| Formula | Space group | Case | measured | Theory | Remark | Result |
|---|---|---|---|---|---|---|
| MgPb₂Se₃(101̄0) surface | #164 | t_film = 3.6 Å | - | PBEsol | - | electron affinity 3.85 eV |
| Zr₃AlC | #63 | - | - | PET-OMat-S (machine-learned potential) | - | shear modulus (Hill average) 73.86 GPa; Young's modulus (Hill average) 184.2 GPa; Poisson's ratio (Hill average) 0.247; longitudinal speed of sound in a polycrystal 6.195 km/s; transverse speed of sound in a polycrystal 3.590 km/s; elastic Debye temperature 451.6 K |
| La₃Pt₄Ge₄ | #71 | - | - | BEEF-vdW | - | density of states within about 0.4 eV of the Fermi level 0.666 states/eV per atom |
| Pd₂In₃ | #164 | yttrium at the indium position (Y(In)) (11-fold site), sublattice concentration 1/18 | - | r2SCAN | - | substitution energy -0.61 eV |
| In₆GaP₇ | #146 | tin at the phosphorus position (Sn(P)) (site 3 of 3), sublattice concentration 1/14 | - | HSE06 | - | calculated widest gap near the Fermi level 1.054 eV; calculated gap between filled and empty levels 0.000 eV |
| SrAl4O7 | C2/c | Te substituting for Al (site 1 of 2), 1 in 8 | - | BEEF-vdW | doubtful: it includes the strain energy of another functional's geometry | substitution energy 8.16 eV |
| Sc₄AgZn₅ | #123 | neutral zinc vacancy (V(Zn)) (site 2 of 3), 40-atom supercell, referenced to the pure elements | - | PET-OMAD-S (machine-learned potential) | - | formation energy 1.21 eV |
| Pb4SSe2Te | R3m | (11-20) surface, 10.8 Å film | - | r2SCAN | - | calculated smallest direct gap 1.085 eV |
| ordered AgTe₀.₅S₀.₅ | #36 | - | - | LDA | - | density of states within about 0.2 eV of the Fermi level 0.140 states/eV per atom |
| Ge4S2SeTe | R3m | - | - | PBEsol | without LO-TO splitting | highest zone-center phonon 248 cm⁻¹ |
| Cs₂TlSb(100) surface | #44 | t_film = 11.5 Å | - | r2SCAN | - | ionization energy 2.11 eV |
| Mg2SnSiAs4 | I-4 | - | - | AM05 | - | calculated widest gap near the Fermi level 1.114 eV; calculated gap between filled and empty levels 1.114 eV |
| Nb3Mo | Fm-3m | neutral Mo vacancy, 32-atom cell, Mo-rich | - | MS-B86bl | doubtful: it includes the strain energy of another functional's geometry | formation energy 3.55 eV |
| CaCu₂Si | #194 | - | - | r2SCAN+rVV10 | - | formation energy -0.33 eV per atom |
| MgAu₈Ga₂(001) surface | #12 | t_film = 12.4 Å | - | r2SCAN | doubtful: it includes the strain energy of another functional's geometry | surface energy 0.79 J/m² |
| Sc₄Pt₂AuAg(112̄0) surface | #166 | t_film = 4.7 Å | - | r2SCAN+SOC | - | work function 3.56 eV |
| ZnIn₂ | #225 | neutral antisite zinc on the indium sublattice (Zn(In)), supercell of 24 atoms, under zinc-rich conditions | - | r2SCAN | - | formation energy 0.30 eV |
| Ga₂SSe₂(010) surface | #8 | t_film = 9.4 Å | - | HSE06 | - | calculated band gap 2.85 eV |
| anti-CdCl2-type caesium oxide(112̄0) surface | - | t_film = 12.4 Å | bulk Cs2O (R-3m): smallest direct gap = 2.2 eV (powder, 4.2 K, optical absorption) | PBE0@PBE | - | calculated smallest direct gap 2.841 eV |
| TiNiGeSi | #31 | - | - | SevenNet-0 (machine-learned potential) | - | volume 14.0 Å³ per atom |
| Ba₂UZnO₆ | #225 | neutral antisite uranium on the barium sublattice (U(Ba)), cell size N_atoms = 40 | - | HISS | doubtful | calculated widest gap near the Fermi level 3.264 eV |
| InAl3P3As | Cm | (010) surface, 7.9 Å film | - | r2SCAN | - | electron affinity 4.08 eV |
| PbZrSe₃ | #62 | - | - | r2SCAN | - | density 6.339 g/cm³; mean distance to the nearest neighbour 2.713 Å; lattice constant a 9.688 Å; lattice constant b 3.943 Å; lattice constant c 14.68 Å; mean distance from Pb to its 8 nearest neighbours 3.378 Å |
| barium molybdate (BaMoO₄) | #11 | (001) surface, t_film = 14.9 Å | - | r2SCAN | - | ionization energy 5.96 eV |